AgAu7Zn8 in Pm-3m was studied in MACE-MPA-0 (machine-learned potential), where its G_VRH equals 15.37 GPa, its Hill-averaged Young's modulus equals 44.14 GPa, its C11 equals 116.9 GPa, its C12 equals 112.8 GPa, its C44 equals 42.01 GPa and its highest Gamma-point phonon wavenumber of the calculated cell equals 154.1 cm⁻¹. Sn₂Si₂CGe₃ in R3m was studied in WC, where its density of electronic states g(E) within roughly 0.4 eV on either side of the Fermi level equals 0.103 states/eV per atom. Within DFT (LDA), Cd replacing Ga in InGaSe₂ in P3̄m1 (-1.2% biaxial strain in the (0001) plane, 1/8 doping) (remark: doubtful) is found to have a total spin moment per cell of 0.000 μ_B and a maximum spin magnetic moment on a single atom of 0.000 μ_B. As measured, Mo4GaSe8 (F-43m) has a volume of 20.17 Å³/atom (diffraction). Mo4GaSe8 in F-43m was studied in DFT-PBEsol, where its V/N equals 19.9 Å³/atom. Within DFT (r2SCAN), the (101̄0) facet of NiAs-type SnCu (3.6-Å-thick slab) (remark: doubtful: it includes the strain energy of another functional's geometry) is found to have a γ_surf of 0.72 J/m^2. A neutral W vacancy defect in WMoS₄ in R3m (simulation box of 24 atoms) was studied in PBE+D3(BJ), where its average outward displacement of the defect's nearest neighbors equals -0.003 Å and its largest host-atom relaxation distance equals 0.080 Å. Within DFT-PBEsol, a neutral N interstitial in SrCu₂As₂ in I4/mmm (simulation box of 25 atoms) is found to have a largest host-atom relaxation distance of 0.317 Å. CuInO₂ in P3m1 was studied in revPBE+D3(BJ), where its density of electronic states g(E) within roughly 0.2 eV on either side of the Fermi level equals 0.426 states/eV per atom and its average Fermi velocity equals 1.928 10⁵ m/s. Within DFT-PBEsol, a (100) slab of InBi (ca. 12 Å thick, outermost bismuth exchanged for antimony) (remark: doubtful) is found to have a density of electronic states g(E) within roughly 0.2 eV on either side of the Fermi level of 0.448 states/eV per atom. The (010) facet of TiPdSi₂ in P2₁/m (5.3-Å-thick slab) was studied in DFT-PBEsol, where its γ_surf equals 1.58 J/m^2. Within DFT (LDA), Cu₂SSe in P3m1 is found to have a density of electronic states g(E) within roughly 0.4 eV on either side of the Fermi level of 0.353 states/eV per atom. Ga replacing Ge (site 2 of 2) in ScGe₂SbSe₅ in P3m1 (x_Ga = 25%) was studied in DFT-PBEsol, where its calculated E_LUMO − E_HOMO equals 0.000 eV.